PET-OMat-S (machine-learned potential) predicts that Hf2WC3 [P-3m1] has a mean atomic volume of 12 Å³ per atom.

DFT-r2SCAN predicts that CdRuPdIn [F-43m, #216] has a DOS within ~0.2 eV of E_F of 0.432 states/eV per atom and a ⟨v_F⟩ of 5.190 10⁵ m/s.

DFT-PBEsol gives ZnZr3Ti2 [P4/mmm, #123] (on the lattice of MgZr3Ti2) a DOS within ~0.2 eV of E_F of 1.347 states/eV per atom, a ħω_p (directional average) of 3.678 eV, an in-plane Drude plasma frequency of 3.987 eV, an ω_p ∥ c of 2.966 eV, an orientationally averaged ρλ figure of merit of 11.35 10⁻¹⁶ Ω m² and a product of resistivity and electron mean free path in the ab plane of 8.996 10⁻¹⁶ Ω m².

DFT (LDA) gives RuTeSe [Pmn21, #31] a calculated minimum direct energy gap of 0.788 eV.

vdW-DF-cx predicts that Sc6In4AlGa [I4/mmm] has a ΔH_f of -0.5 eV atom⁻¹.

rVV10 gives F [P21/c, #14] a unit-cell parameter c of 5.646 Å, a theoretical density of 2.250 g/cm³, an avg. NN distance r_NN of 1.440 Å and an interaxial angle β in the conventional cell of 120.3 degrees. When F2 (solid) is measured, the density is 1.9 g/cm³.

DFT-PBEsol gives W2ZnSi3 [P4mm, #99] an elastic stiffness coefficient c33 of 386.0 GPa, an elastic stiffness coefficient c44 of 172.9 GPa, a ħω_p (directional average) of 3.708 eV, an in-plane Drude plasma frequency of 3.942 eV, an ω_p ∥ c of 3.188 eV and an orientationally averaged ρλ figure of merit of 12.33 10⁻¹⁶ Ω m².

DFT-r2SCAN predicts that YVS4 [I41/a, #88] has a mean atomic volume of 22 Å³ per atom.

DFT-r2SCAN gives ordered Ca5Mg0.5Cd0.5 [I4/mmm, #139] a DOS within ~0.4 eV of E_F of 0.944 states/eV per atom, a maximum zone-centre vibrational frequency of the computational cell of 206.3 cm^-1 and a mixing energy relative to Ca5Mg and Ca5Cd in the P4/mmm structure of 2.949 meV per atom.

HSEsol+SOC predicts that Hf2IrRh [Fm-3m, #225] has a calculated band gap E_g of 0.0 eV.

DFT-PBEsol predicts that InGa2AlP4 [Pmm2] has a ΔH_f of -0.4 eV atom⁻¹.

DFT-HSE06 gives chalcostibite CuSbS2 [Pnma, #62] (-1.6% biaxial strain in the (001) plane) an a-axis lattice constant of 5.970 Å, a unit-cell parameter b of 3.746 Å, a unit-cell parameter c of 14.77 Å, a theoretical density of 5.017 g/cm³, an avg. NN distance r_NN of 2.339 Å and a minimum first-shell coordination distance d_min of Cu of 2.305 Å. Experiment gives CuSbS2 (orthorhombic chalcostibite, Pnma) a = 6.021, b = 3.802, c = 14.501 Å (powder XRD, on the paper's own axes). Experiment gives unstrained CuSbS2 (chalcostibite, Pnma) a density of 4.95 g/cm³ (natural mineral).

DFT (LDA) predicts that Cs3Ag3Sb2 [R-3m, #166] has a calculated band gap E_g of 1.3 eV.

GFN1-xTB (tight binding) gives AlP [P42/mnm, #136] a mean atomic volume of 23 Å³ per atom.

HISS gives Hf2ZrAg [P4/mmm] a calculated band gap E_g of 0.0 eV.

r2SCAN+D4 gives As4O2Se3S [P1, #1] a harmonic average of the effective mass of holes over crystal directions of 0.317 m0.

DFT-PBEsol gives RuCuAl2 [Cm, #8] (on the lattice of NiCuAl2) a ρ(300 K) of 16 uOhm cm.

DFT-HSE06 gives HfAg2 [P6/mmm, #191] a calculated band gap E_g of 0.0 eV.

DFT-r2SCAN gives Cs3Au2I [Immm] (on the lattice of Cs3Au2Br) (remark: without LO-TO splitting) a maximum zone-center phonon frequency (no LO-TO splitting) of 101 cm^-1.

DFT-HSE06 predicts that La6InPb3 [Pmm2, #25] (remark: doubtful: it relaxed to a cell whose proportions differ from the given one's by over 8%) has a mean atomic volume of 34 Å³ per atom.

HSE12s gives 15R-ZnS (+3.6% uniaxial strain along [11-20]) a calculated minimum direct energy gap of 3.457 eV. Experimentally, unstrained ZnS (zinc blende, F-43m) has a band gap of 3.68 eV (direct, bulk).

DFT-HSE06 predicts that TaW5 [Cmmm, #65] has a mean atomic volume of 16 Å³ per atom.

Stillinger-Weber (force field) predicts that ordered HgSe0.5Te0.5 [I-42d, #122] has a mean atomic volume of 31 Å³ per atom.

DFT-r2SCAN predicts that HgGaSe [P-6m2, #187] has a ΔH_f of -0.4 eV atom⁻¹.